Calculated properties

* Sn3CuO4 (space group P4mm), point defect V(Cu)^{0}, 32-atom supercell: LDA N(E) within ~0.4 eV of EF 0.245 states/eV per atom
* KFe2As2 (space group I4/mmm), (101) facet, 7.1 Å thin film: PBE net spin moment 0.64 μ_B/atom
* InGaSeTe, 2D sheet: vdW-DF-C09 theoretical largest energy gap near the Fermi level 0.532 eV, theoretical energy separation between the highest filled and lowest empty states 0.532 eV
* In2TeSe (space group R3m), 2D sheet, number of layers: 2: r²SCAN+D3(BJ) electron effective mass 0.17 m_0
* rock salt LiBr (space group Fm-3m), (001) facet, 8.3 Å thin film: WC theoretical minimum direct band gap 4.932 eV [expt.: bulk LiBr (NaCl structure, Fm-3m): band gap 7.6 eV]
* MgCuAl2 (space group Cmcm), point defect V(Al)^{0}, 32-atom supercell: r²SCAN average outward displacement of the defect's nearest neighbors -0.028 Å, max. displacement of host atoms 0.168 Å
* Cu3AgCl4 (space group P-43m): revPBE polycrystalline longitudinal elastic wave velocity vl 3.416 km/s, transverse acoustic velocity vT in polycrystalline form 0.993 km/s, Debye temperature from elastic constants 119.0 K
* MgNb2O6 (space group P-421m), (100) facet, 7.1 Å thin film: PBEsol EA 4.79 eV
* Ru3PtO8 (space group Cmmm), point defect N(O) (site 2 of 3), with 6.25% nitrogen: PBEsol (remark: doubtful: the average over energy may be far from the value at the Fermi level itself, and can even change the other way) N(E) within ~0.4 eV of EF 0.520 states/eV per atom
* TiSiN2O (space group Cc): rSCAN (remark: doubtful) harmonic mean of the directional hole effective masses 2.423 m_0
* MgZnO2 (space group P3m1), point defect V(O)^{0} (next to 1 Mg and 3 Zn), 36-atom supercell: B3LYP+D4 theoretical largest energy gap near the Fermi level 3.578 eV, theoretical energy separation between the highest filled and lowest empty states 3.578 eV [expt.: Mg0.5Zn0.5O (alloy): band gap 4.5 eV (film)]
* alpha-LiGaO2, (11-20) facet, 8.7 Å thin film: PBEsol E_vac − E_VBM 5.99 eV
* zinc-blende ZnSe (space group F-43m), (110) surface, 14.2 Å film: Stillinger-Weber (force field) specific surface energy 0.95 J/m2 [expt.: surface energy 0.6 J/m² ((110) face, fracture energy, fracture experiments)]
* Fe4SbAs (space group P4mm): rSCAN theoretical band gap 0.00 eV
* In2MnFeO6 (space group P-6m2), point defect Cl(O) (next to 1 Fe and 3 In), with 16.7% chlorine: PBE+U (remark: not the ground state) M_tot per cell 9.312 μ_B, maximum local spin moment 4.304 μ_B
* Zn2SeTe (space group R3m), (11-20) facet, 6.3 Å thin film: PBE specific surface energy 0.26 J/m2
* HfSiC2 (space group P1), B substituting for C (site 6 of 8), 1 in 16: PBEsol lattice parameter along the a axis 3.310 Å, lattice parameter b 5.720 Å, lattice parameter c 10.98 Å, mean dopant-site bond length (CN = 4) 2.189 Å, ΔV_atom/V_atom -1.199 %
* Sc2InN3 (space group P-3m1), under +3% of biaxial strain in the (0001) plane ({111} on the underlying cubic axes): HSE06 theoretical largest energy gap near the Fermi level 2.191 eV, theoretical energy separation between the highest filled and lowest empty states 2.191 eV
* TiMoN2O2 (space group C2/m): PBEsol Debye temperature from elastic constants 552.1 K
* La3Mg (space group Pm-3m), (111) facet, 5.8 Å thin film: optB88-vdW vacuum work function 2.52 eV
* WTiC2 (space group P-6m2), point defect Ti(W)^{0}, 32-atom supercell: PBEsol N(E) within ~0.4 eV of EF 0.361 states/eV per atom
* SnSi4C5 (space group I-4m2), neutral Sn interstitial, 50-atom cell: GFN1-xTB (tight binding) theoretical energy separation between the highest filled and lowest empty states 0.390 eV
* orthorhombic Cd2SnO4, point defect V(Cd)^{0}, 28-atom simulation cell, with respect to the elemental phases: vdW-DF-cx (remark: doubtful: it includes the strain energy of another functional's geometry) E_f 5.06 eV
* alpha-quartz GeO2: MACE-MPA-0+D3(BJ) (machine-learned potential) average volume per atom 13.8 Å³/atom [expt.: volume 13.54 Å³/atom (298 K, diffraction)]
* HfNbC2 (space group Pmmn): SevenNet-l3i5 (machine-learned potential) E_form -0.80 eV atom⁻¹
* HfN (space group P63/mmc), (10-10) facet, 10.8 Å thin film: PBE (remark: doubtful: it includes the strain energy of another functional's geometry) specific surface energy 2.08 J/m2
* PbGeTi2O6 (space group I4mm): PBE average high-frequency dielectric constant 5.739, n_avg (long-wavelength limit, mean over directions) 2.396
* ScGaN2 (space group R-3m), point defect C(N), 1 in every 14 substituted: LDA lattice parameter along the a axis 3.100 Å, lattice parameter c 14.61 Å, mean dopant-site bond length (CN = 6) 2.168 Å, ΔV_atom/V_atom 0.868 %
* Ga5AlN6 (space group Cm), In substituting for Ga (site 2 of 5), 1 in 20: SevenNet-0 (machine-learned potential) substitution energy E_sub 1.66 eV
* Al2In2P2AsSb (space group Pm): LDA average volume per atom 24.9 Å³/atom
* t-LaNbO4, point defect Sr(La), 1 in every 4 substituted: MACE-MPA-0 (machine-learned potential) substitution energy E_sub 2.86 eV
* Bi2O2Se (space group I4/mmm), (101) facet, 11.1 Å thin film: HSE06@PBE theoretical band gap 2.12 eV